DFT results

PBEsol gives Zr2GeSiS2 (space group P-4m2) (+1.6% biaxial strain in the (001) plane) (remark: without LO-TO splitting) a highest zone-center phonon frequency of 316 cm⁻¹.

TPSS predicts that V4InC3 (space group P63/mmc) has a density of states within about 0.4 eV of the Fermi level of 0.467 states/eV per atom.

PBE predicts that Sn₄Ge₃C (space group P4̄3m) (P = 3 GPa) has a volume of 24.9 Å³ per atom.

PBEsol predicts that W₂ThLaB₈ (space group Amm2) has a density of states within about 0.4 eV of the Fermi level of 0.237 states/eV per atom.

r²SCAN+rVV10 gives PbSn₂SiO₈ (space group P2) a volume of 11.1 Å³ per atom.

r²SCAN+rVV10 predicts that In₂Cu₃Ni₃ (space group R3m) (P = 3 GPa) has a computed band gap of 0.00 eV.

r²SCAN+rVV10 gives LiCsH₄SO₅ (space group Cm) ((001) biaxial strain, ε∥ = +3%, ε⊥ = 0) a mean electron effective mass of 0.99 electron masses.

PBE+D3(BJ) predicts that SnCuO₂ (space group P4mm) has a volume of 15.3 Å³ per atom.

PBEsol gives ZnN₂H₄S (space group P2₁) a static dielectric constant of 5.8.

WC predicts that Sn₄GeSeTe₄ (space group R3m) has a computed band gap of 0.34 eV.

PET-OMAD-S+D3(BJ) (machine-learned potential) gives W₄S₃Se₄Te (space group Cm) (-0.8% strain applied along the [010] axis) a volume of 18.5 Å³ per atom.

PBEsol gives wurtzite AlAs (space group P63mc) (+1.5% shear strain between [0001] and [11-20]) a mean distance to the nearest neighbour of 2.454 Å, a shortest distance from Al to its first shell of neighbours of 2.454 Å and a longest distance from Al to its first shell of neighbours of 2.467 Å.

PET-OMat-S (machine-learned potential) gives SnSi₇ (space group Pm) ((001) in-plane biaxial strain of -1%) an energy relative to the unstrained cell of 2.360 meV/atom and a mean in-plane stress, positive in tension of -1.724 GPa.

PBEsol gives cubic perovskite ZrSrO₃ (remark: doubtful) a hole mass (harmonic mean over directions) of 1.266 m_e.

PET-MAD-S 1.6 (machine-learned potential) predicts that Nb (P = 2 GPa) has a shear modulus (Hill average) of 8.92 GPa, a Young's modulus (Hill average) of 26.05 GPa, an elastic constant C11 of 148.2 GPa, an elastic constant C12 of 92.92 GPa, an elastic constant C44 of 3.16 GPa and a Poisson's ratio (Hill average) of 0.461. In the lab, Nb (Im-3m) at ambient pressure shows a C11 of 245.5 GPa (single crystal, 298 K). In the lab, Nb (bcc, Im-3m) at ambient pressure shows a shear modulus of 37.5 GPa (polycrystal, 298 K), a Young's modulus of 105 GPa, a C12 of 134.5 GPa, a C44 of 29 GPa (single crystal, 300 K, adiabatic) and a Poisson's ratio of 0.38 (293 K).

GW (G₀W₀@PBE) predicts that CdI2-type HfSe₂ has a computed band gap of 1.02 eV. As measured, it has a band gap of 1.13 eV (1T octahedral layered).

PBEsol gives B19 CdAu a formation energy of -0.18 eV per atom. In experiments on CdAu (phase not stated), the formation enthalpy is -9.28 kcal/mol, or -0.201 eV/atom (298.15 K).

PET-OMat-S (machine-learned potential) gives AlGaSc₂N₄ (space group C2/m) a lowest optical phonon at the zone centre (negative if imaginary) of 133.9 cm⁻¹.

PBE+D3(BJ) gives Mo₂SSeTe₂ (space group P3m1) a computed smallest direct gap of 0.400 eV.

LDA gives ScSbO₄ (space group I4₁/amd) a bulk modulus of 161 GPa.

PBEsol gives monoclinic HfO₂ (space group P2₁/c) a static dielectric constant of 17.5. Measurements on it find a static permittivity of 18 (monoclinic, 298 K, approximate).

WC gives TiSnBa₂O₆ (space group Fm3̄m) (under uniaxial strain of +2% in the [001] direction, other dimensions fixed) a computed smallest direct gap of 2.646 eV.

LDA predicts that WTa₃C₄ (space group C2/m) (C2/m ordered phase, 46% dissimilar pairs) has a density of states within about 0.4 eV of the Fermi level of 0.293 states/eV per atom and an energy relative to the C2/m order with 42% unlike pairs of -0.508 meV/atom.

PBE predicts that SnIn₂La (space group P4/mmm) has a density of states within about 0.2 eV of the Fermi level of 0.537 states/eV per atom, a shear modulus (Hill average) of 25.74 GPa, a Young's modulus (Hill average) of 66.25 GPa, an elastic constant C11 of 82.04 GPa, an elastic constant C12 of 43.76 GPa and an elastic constant C13 of 34.59 GPa.